Crystal & Symmetry & System & measured & Method & Result \\
\hline
orthorhombic LiLaPbP2 & Pmmm & -0.75% axial strain in the [100] direction & - & PBE & DOS near E_F (about ±0.2 eV) 0.295 states/eV per atom; E_strained − E_unstrained 0.429 meV/atom; uniaxial tensile stress (negative in compression) -0.770 GPa \\
cubic VNiSi & F-43m & - & - & SevenNet-0 (machine-learned potential) & enthalpy of formation -0.34 eV/atom \\
CdZn2O3 & P3m1 & - & - & MACE-MPA-0 (machine-learned potential) & average volume per atom 13.8 Å^3/atom \\
rhombohedral GaAlAsSb & R3m & - & - & PBE & VRH shear modulus G 34.70 GPa; modulus of elasticity (Hill average) 85.86 GPa; C11 106.8 GPa; C12 31.28 GPa; C13 24.92 GPa \\
trigonal Na2LiFeF6 & P-3m1 & - & - & r2SCAN & max. atomic spin moment m_s 4.248 μ_B \\
trigonal WSSe & P-3m1 & under biaxial strain of -1% in the (0001) plane & - & PBE+D3(BJ) & E_strained − E_unstrained 3.365 meV/atom; average in-plane normal stress (+ tensile, − compressive) -2.777 GPa \\
CdHgZn3Te5 & Cm & - & - & GLLB-SC & hole effective mass (harmonic mean over directions) 0.172 m0 \\
tetragonal KLaHf2O6 & I-42m & +3% axial strain in the [001] direction & - & vdW-DF & average volume per atom 14.5 Å^3/atom \\
tetragonal CoPtNi2Al4 & I4/mmm & under biaxial strain of -1% in the (001) plane & - & revPBE & DOS near E_F (about ±0.2 eV) 0.480 states/eV per atom; spin polarization near the Fermi level -22.14 %; max. atomic spin moment m_s 0.890 μ_B \\
TlSe-type In0.5Ga0.5Se & - & under biaxial strain of +1.5% in the (110) plane & - & r2SCAN & ε_⊥ (normal to the (110) plane) -1.216 % \\
tetragonal Ga6P5As & P-4m2 & +0.5% axial strain in the [100] direction & - & PET-MAD-S 1.6 (machine-learned potential) & average volume per atom 20.7 Å^3/atom \\
TaGe & P63/mmc & - & - & r2SCAN & average volume per atom 21.7 Å^3/atom \\
hexagonal InGa2N3 & P63mc & - & - & PBE & calculated E_gap 0.45 eV \\
B2 MnRh & - & - & - & PBEsol & bulk modulus K 207 GPa \\
ordered GaSe0.75S0.25 & - & two-dimensional crystal, biaxial in-plane strain ε = +0.5% & - & SCAN & EA 3.69 eV \\
Pb2TiHfO6 & Amm2 & - & - & MACE-MPA-0 (machine-learned potential) & enthalpy of formation -2.59 eV/atom \\
SiGe & Imm2 & - & Si0.5Ge0.5 (alloy, amorphous): optical gap 1.43 eV (film, hydrogenated a-Si,Ge:H, about 50 at.% Ge, magnetron sputtered, Tauc plot) & PBE & calculated E_gap 0.46 eV \\
trigonal CdSc2Si2O8 & P-3c1 & - & - & PW91 & calculated E_g (direct) 3.720 eV \\
AlBN2 & R3m & - & - & PBE+D3(BJ) & calculated E_gap 3.16 eV \\
YSc3In2N6 & Cm & -0.75% uniaxial strain along [100] & - & MACE-MPA-0 (machine-learned potential) & average volume per atom 12.4 Å^3/atom \\
trigonal InScAl2N4 & P3m1 & pressurized to 3 GPa & - & PBE & average volume per atom 12.7 Å^3/atom \\
Lu2Si2O7 & C2/m & +2.4% uniaxial strain along [100] & unstrained Lu2Si2O7 (C2/m): optical gap 7.15 eV (10 K, exciton peak in synchrotron VUV luminescence excitation) & revPBE+D3 & calculated E_gap 4.82 eV \\
trigonal ordered Sn0.5Si0.5C & P3m1 & [0001] axis strained by -3%, remaining dimensions unchanged & - & PBEsol & hole effective mass (harmonic mean over directions) 0.497 m0; E_strained − E_unstrained 16.27 meV/atom; uniaxial tensile stress (negative in compression) -13.23 GPa \\
monoclinic Ti2PdRuSi4 & Pm & pressurized to 3 GPa & - & PBEsol & DOS near E_F (about ±0.2 eV) 0.648 states/eV per atom \\